| formula | symmetry | system | functional | remark | volume [Å³/atom] | expt. |
|---|---|---|---|---|---|---|
| WO2F2 | Pmc21 | - | rVV10 | - | 19.8 | - |
| Zr$_3$VIn$_2$C$_2$ | P3m1 | - | PET-MAD-S 1.6 (machine-learned potential) | - | 17.1 | - |
| Mo$_3$S$_4$SeTe | Cm | - | r2SCAN+D3(BJ) | - | 19.7 | - |
| MgCd$_4$Se$_2$Te$_3$ | R3m | pressurized to 4 GPa | PET-OMat-S (machine-learned potential) | - | 30.6 | - |
| Zr4Sc2C3 | C2/m | - | r²SCAN | - | 17.4 | - |
| fcc calcium | Fm$\bar{3}$m | uniaxial strain ε = +3% along [111] | r²SCAN | - | 44.1 | unstrained Ca (Fm-3m): volume = 43.63 Å³/atom (299 K, diffraction) |
| NaAlBiH | P6$_3$mc | - | r²SCAN | - | 23.6 | - |
| Pd2CuAl | P4/mmm | - | GGA-PBEsol | - | 13.4 | - |
| ordered In$_{0.5}$Al$_{0.5}$P | P3m1 | uniaxial strain ε = -1.5% along [0001] | GGA-PBEsol | - | 22.6 | - |
| barium hexafluorosilicate | R$\bar{3}$m | - | PET-MAD-S 1.6 (machine-learned potential) | - | 13.1 | volume = 13.08 Å³/atom (diffraction) |
| VCr3B8 | P6/mmm | - | HSE | - | 7.8 | - |
| ZrWGeS$_6$ | P3m1 | - | r2SCAN+rVV10 | - | 20.0 | - |
| Zr2AuCu | I4/mmm | - | PET-OMat-S (machine-learned potential) | doubtful: it relaxed to a cell whose proportions differ from the given one's by over 8% | 18.7 | - |
| ordered In$_{1.5}$Al$_{0.5}$S$_3$ | Cm | - | rVV10 | - | 23.3 | - |
| In$_3$GaAsN$_2$Sb | Cm | - | r²SCAN | - | 21.2 | - |
| PbHg2ZnTe4 | Pmm2 | - | r²SCAN | - | 36.2 | - |
| PdNi$_2$Al | P4/mmm | uniaxial strain ε = -0.5% along [001] | EAM (force field) | - | 13.5 | - |
| IrRhCdPb | F$\bar{4}$3m | - | PET-OMat-S (machine-learned potential) | - | 18.0 | - |
| Pt3TeSSe4 | P3m1 | +1% biaxial strain in the (0001) plane | HSE06+D3(BJ) | doubtful: it relaxed to a cell whose proportions differ from the given one's by over 8% | 19.3 | - |
| ordered Mg$_{0.2}$Zn$_{0.8}$S | I$\bar{4}$m2 | - | r²SCAN | - | 20.2 | - |
| zinc-blende ZnS | F$\bar{4}$3m | -3% (111) biaxial strain | PET-MAD-S 1.6 (machine-learned potential) | - | 18.8 | unstrained ZnS (F-43m): volume = 19.09 Å³/atom (diffraction) |
| PtCu$_3$ | Cmmm | - | optPBE-vdW | - | 13.3 | - |
| Ba$_2$AgSb | R3m | - | WC | - | 41.9 | - |
| Ba2ZnGa | P4/mmm | - | mBEEF | - | 33.9 | - |
| Be$_3$CdTe$_4$ | P$\bar{4}$3m | - | PET-MAD-S 1.6 (machine-learned potential) | - | 25.6 | - |
| CaMg$_5$As$_4$ | P$\bar{3}$m1 | -1.5% (10$\bar{1}$0) biaxial strain | optB88-vdW | - | 22.2 | - |
| TiTa | Imma | - | HSE | - | 17.6 | - |
| TaW2Mo | Pm | - | HSE12s | - | 16.1 | - |
| cubic ZrO2 | Fm-3m | - | r²SCAN | - | 11.0 | volume = 10.99 Å³/atom (diffraction) |
| ZrMnCoGe | F-43m | - | B3PW91 | - | 13.5 | - |
| K$_2$CrO$_2$ | P$\bar{3}$m1 | - | GGA-PBEsol | - | 18.7 | - |
| Bi4Sb2Se3 | P-3m1 | - | r2SCAN+D3(BJ) | - | 30.1 | - |